Computed values

According to LDA, Cu2HgPbS4 (space group I-42m) has a density of states N(E) averaged over approximately E_F ± 0.2 eV of 0.290 states/eV per atom.
According to PBEsol, LiNa3Cs2P2 (space group Pm) has a harmonic mean of the directional hole effective masses of 1.084 m0, an isotropic shear modulus μ (Hill approximation) of 6.92 GPa, an isotropic Young's modulus in the Voigt–Reuss–Hill (VRH) scheme of 18.24 GPa, a largest normal-mode wavenumber at the simulation cell's Brillouin-zone center of 303.8 1/cm, a ν (Hill average) of 0.318 and a polycrystalline longitudinal elastic wave velocity v_l of 3.017 km s⁻¹.
At the SG4 level, AlB2 (space group P6/mmm) shows a lowest zone-center optical phonon frequency (negative if imaginary) of 309.6 1/cm.
At the r2SCAN level, Fe3Co2 (space group C2/m) shows a cell parameter a of 11.69 angstrom, a length of lattice vector b of 4.007 angstrom, a lattice parameter c of 2.461 angstrom, a ρ of 8.302 g cm⁻³, a mean nearest-neighbour distance of 2.446 angstrom and a lattice parameter β (conventional cell) of 98.05 °.
At the r2SCAN level, Y2IrAgC (space group P4/mmm) shows a ΔH_f of -0.65 eV atom⁻¹.
At the r2SCAN0 level, AlCdZnNaSe3S (space group P1) shows a computed band gap E_g of 3.65 eV.
According to r2SCAN+SOC, Ta4NbTiC3 (space group P3m1) has a ΔH_f of -0.73 eV atom⁻¹.
According to SCAN+rVV10, GeBiSe3 (space group P-31m) has a volume per atom of 27.9 Å³/atom.
According to r2SCAN+rVV10, RhCuMo2 (space group I4/mmm) (lattice fixed to that of Mo2IrRh) has a density of states N(E) averaged over approximately E_F ± 0.2 eV of 1.210 states/eV per atom and an avg. Fermi velocity v_F of 2.998 10⁵ m/s.
At the r2SCAN level, hcp Cu (space group P6_3/mmc) shows a volume per atom of 11.5 Å³/atom. When Cu (Fm-3m) is measured, the volume is 11.81 Å³/atom (diffraction).
At the LDA level, In3AlP3Bi (space group R3m) (remark: doubtful: it includes the strain energy of another functional's geometry) shows a ΔH_f of -0.15 eV atom⁻¹.
According to WC, Cd3Se2Te (space group P3m1) ((0001) in-plane biaxial strain of -1.5%) (remark: doubtful: the gap is so narrow that the bands may be crossed or inverted) has a computed minimum direct band gap of 0.069 eV.
According to N12, Pt4ZnCuAl2 (space group Cmmm) has a density of states N(E) averaged over approximately E_F ± 0.2 eV of 0.212 states/eV per atom.
According to r2SCAN, SnLaRbBr6 (space group P312) ((11-20) in-plane biaxial strain of -1%) has a strain energy of 0.247 meV atom⁻¹ and an average in-plane stress (tensile positive) of -0.094 GPa.
According to PET-OMAD-S (machine-learned potential), In10PN (space group P2/m) (on the lattice of Y10PN) (remark: without LO-TO splitting) has a highest Γ-point phonon frequency of 311 1/cm.
According to r2SCAN, MgBa2SeO6 (space group Fm-3m) has an electron band mass of 0.33 m0.
According to r2SCAN, NiPt2Ru3 (space group P4/mmm) has a volume per atom of 13.6 Å³/atom.
At the r2SCAN+rVV10 level, beta-PbO2 (uniaxial strain ∥ [100]: +1.5%, transverse dimensions constant) shows a strain energy of 1.392 meV atom⁻¹ and a uniaxial stress σ (positive in tension) of 2.478 GPa.
At the HSE06 level, Zr2Hf (space group P6/mmm) ((0001) in-plane biaxial strain of -1%) (remark: without LO-TO splitting) shows a highest Γ-point phonon frequency of 157 1/cm.
According to HSE12s, Ca4AsSbO (space group I4mm) (biaxially strained by +1.6% in the (100) plane, cell otherwise fixed) has a computed band gap E_g of 1.81 eV.
At the PET-OMat-S (machine-learned potential) level, chalcopyrite SnCdAs2 ((100) in-plane biaxial strain of -1%) shows a volume per atom of 29.4 Å³/atom.
At the PET-OMat-S+D3(BJ) (machine-learned potential) level, ZnMg3RbPAs2 (space group Pmm2) shows a volume per atom of 23.4 Å³/atom.
At the LDA level, HfMn2Cu2Zn (space group Imm2) (remark: doubtful: it includes the strain energy of another functional's geometry) shows a ΔH_mix relative to HfCu4Zn (F-43m) and HfMn4Zn (F-43m) of 127.0 meV atom⁻¹.
According to PBEsol, CuPtSr2 (space group R3m) (lattice fixed to that of Sr2NiCu) (remark: without LO-TO splitting) has a highest Γ-point phonon frequency of 254 1/cm.
At the PBEsol level, NbYO4 (space group F-43m) shows a volume per atom of 31.8 Å³/atom. In experiments on NbYO4 (C2/c), the volume is 12.36 Å³/atom (diffraction).
At the optB86b-vdW level, NiAuIn2 (space group P-3m1) shows a density of states N(E) averaged over approximately E_F ± 0.4 eV of 0.454 states/eV per atom.
At the SevenNet-l3i5 (machine-learned potential) level, TaN (space group I4_1md) ((001) in-plane biaxial strain of +2.4%) shows a volume per atom of 11.3 Å³/atom. Experimentally, unstrained TaN (P6/mmm) has a volume of 11.28 Å³/atom (diffraction).
According to PBEsol, MnNa3H6 (space group R-3) ((11-20) in-plane biaxial strain of -1.2%) has a net magnetic moment μ of 0.20 μB per atom.
According to N12, TiHf2S4Se2 (space group Cm) has a computed band gap E_g of 0.39 eV.
According to TPSS, B2 TiCu (space group Pm-3m) has a volume per atom of 14.2 Å³/atom. In the lab, TiCu (P4/mmm) shows a volume of 14.08 Å³/atom (diffraction).
According to PBEsol0, GeSiO4 (space group Cmmm) has a computed band gap E_g of 5.95 eV.
At the PBEsol level, Ni2Fe3MnGe2 (space group Fmmm) shows a density of states N(E) averaged over approximately E_F ± 0.2 eV of 0.512 states/eV per atom, an electron spin polarization in an energy window around E_F of -25.49 % and a highest spin moment of any atom of 2.624 μB.